DFT results

lanthanum nickel fluoride (LaNiF6) in P-1 by r²SCAN+U => energy of formation -3.15 eV per atom
TiWC2 in P63/mmc by r2SCAN => density 10.08 g/cm³, energy above competing phases 233 meV/atom, cohesive energy 7.35 eV/atom, states at Fermi level 0.09 per eV per atom
intermetallic CoRh2Zn in Fm-3m by r2SCAN => net moment 0.96 μB per atom
indium aluminum selenide (InAlSe2) in Pnma by r²SCAN+rVV10 => energy of formation -0.76 eV per atom
strontium platinum phosphide (Sr5Pt9P7) in P-6 by r²SCAN+rVV10 => density 10.36 g/cm³, energy above competing phases 147 meV/atom, cohesive energy 5.19 eV/atom, states at Fermi level 0.40 per eV per atom
Rb3Sc3Te2Se4 in P-3m1 by r²SCAN+rVV10 => energy of formation -1.71 eV per atom
zinc indium tin nitride (ZnInSnN3) in Pnnm by r2SCAN => density 6.61 g/cm³, energy above competing phases 21 meV/atom, cohesive energy 3.65 eV/atom
barium beryllium arsenide (BaBe2As2) in I4/mmm by r2SCAN => net moment 0.00 μB per atom
copper beryllium aluminum oxide (CuBe4AlO6) in R-3m by r²SCAN+U => energy of formation -2.82 eV per atom
K3La4InSe8 in R-3m by r²SCAN+rVV10 => volume 31.7 Å³ per atom
lithium calcium magnesium fluoride (LiCa7Mg16F48) in C2 by r2SCAN => density 2.85 g/cm³, energy above competing phases 59 meV/atom, cohesive energy 5.02 eV/atom
TlBi3In7SbS18 in Pm, neutral sulfur-site vacancy (V_S) by HSE06+D3 => change of the net moment by a vacancy 0.00 μB
Zr35WReAl17C18 in P3m1 by r2SCAN (remark: the magnetic order is undecided) => largest atomic moment 0.16 μB, magnetisation 0.01 T, size of the spin polarisation at Fermi level 0.00 %
iron nickel silicide (Fe3NiSi4) in R3 by r2SCAN => energy of formation -0.34 eV per atom
Li47TcO23N in Pm by r2SCAN => density 2.34 g/cm³, energy above competing phases 177 meV/atom, cohesive energy 3.83 eV/atom
Ca3HgZn2Al10Te20 in P1 by HSE06 => theoretical band gap 2.21 eV
BaThCuZnSi2 in P21/m by r2SCAN => density 6.61 g/cm³, energy above competing phases 67 meV/atom, cohesive energy 4.29 eV/atom, states at Fermi level 0.47 per eV per atom
lithium platinum rhodium oxide (LiPtRhO4) in P4_122 by a fit to the RPA's screening (on r²SCAN's bands) => inverse range of the screening 1.39 Å⁻¹
CoNi3Si6P2 in R-3m by r2SCAN => net moment 0.00 μB per atom
Hf3TaNi4InSn3 in P-42m by r2SCAN => theoretical band gap 0.55 eV
titanium copper oxide (Ti4CuO2) in Cmcm, (130) surface by BEEF-vdW, on RPBE's structures => adsorption energy of H by BEEF-vdW -1.09 eV
Sr2Ho3Ir4Ge4Si6 in P4/mbm by r2SCAN (remark: 4f moments left out) => net moment 0.00 μB per atom
lanthanum aluminum tungsten oxide (LaAlWO6) in P-31c by r2SCAN => bulk modulus 153 GPa
barium copper titanium sulfide (BaCu2TiS4) in P222_1, (001) surface by HSE06, as a correction to r²SCAN+rVV10 => ionisation energy by HSE06 3.19 eV, electron affinity by HSE06 at the most stable face 0.99 eV
zirconium oxide (Zr11O6) in P31m by r2SCAN => net moment 0.00 μB per atom
Cs2RbAl2AsSe3 in P212121, (101) surface by band alignment in G0W0 (on r²SCAN's bands) => ionisation energy by G0W0 3.94 eV, electron affinity by G0W0 at the most stable face 0.77 eV
tungsten platinum carbide (W2Pt2C) in R-3m by r2SCAN => energy of formation -0.10 eV per atom
intermetallic Ba3Ag4 in R-3 by r²SCAN+rVV10 => shear modulus 7 GPa, Young's modulus 20 GPa
intermetallic MnFeAl2 in I4/mmm by r2SCAN => largest atomic moment 3.24 μB, magnetisation 0.00 T, size of the spin polarisation at Fermi level 0.00 %, lead of parallel spins over the best other order -30 meV per magnetic atom [experiment: MnFeAl2 (alloy, Pm-3m): saturation moment per atom 0.4725 μB (5 K, vibrating sample magnetometry)]
MgAl2SiP4 in I-42m by r2SCAN => shear modulus 45 GPa, Young's modulus 115 GPa
Nb5B6 in Cmmm by r2SCAN => net moment 0.00 μB per atom
intermetallic Zr2ZnGa5(114) surface in I-4m2 by r2SCAN => surface energy 1.26 J/m²